{"formula": "Mg2MoO5", "sg": "Cmcm", "case": "under an applied pressure of 5 GPa", "xc": "DD-r2SCANH", "theoretical smallest direct gap [eV]": 4.118}
{"formula": "CdS", "sg": "R3m", "measured": "CdS (wurtzite, P63mc): band gap = 2.41 eV (direct)", "xc": "r2SCAN+rVV10", "theoretical smallest direct gap [eV]": 1.533}
{"formula": "LiLuNiGe", "sg": "F-43m", "case": "on the lattice of LiLuNiSi", "xc": "DFT (PBEsol)", "theoretical smallest direct gap [eV]": 1.119}
{"formula": "Bi3O4Br", "sg": "P4/mmm", "xc": "DD-RSH-CAM", "theoretical smallest direct gap [eV]": 3.006}
{"formula": "CaMgSn2O6", "sg": "Pmn21", "xc": "mBJ", "theoretical smallest direct gap [eV]": 3.836}
{"formula": "ordered Cd0.25Hg0.25Zn0.5Te", "sg": "Pm", "xc": "r2SCANh", "theoretical smallest direct gap [eV]": 1.334}
{"formula": "TlCaSbBr6", "sg": "P312", "xc": "DD-r2SCANH", "theoretical smallest direct gap [eV]": 4.235}
{"formula": "Cs2AgBiBr6", "sg": "Fm-3m", "case": "+3% biaxial strain in (111), no Poisson relaxation", "measured": "Cs2AgBiBr6 (Fm-3m): smallest direct gap = 2.5 eV (film, optical absorption)", "xc": "HSE06@PBE", "theoretical smallest direct gap [eV]": 3.168}